1. α-SnSe [Pnma]: GW (G₀W₀@PBE) (remark: doubtful: the k-points may have missed a band edge, or a crossing of bands) theoretical minimum direct band gap 1.163 eV [experiment: smallest direct gap 1.07 eV (orthorhombic (GeS-type, Pnma), single crystal, 20 K, photoreflectance)]
2. α-Sr3P2O8 [R-3m, rhombohedral]: PBE0@PBE theoretical minimum direct band gap 8.700 eV
3. monoclinic GaAl2N2P [P2_1, monoclinic], +3% axial strain along [100] at fixed cross-section: PBEsol+D3 theoretical minimum direct band gap 2.357 eV
4. monoclinic TaSbO5 [Pm, monoclinic], (001) biaxial strain, ε = -4.5%: HSE06@PBE theoretical minimum direct band gap 4.443 eV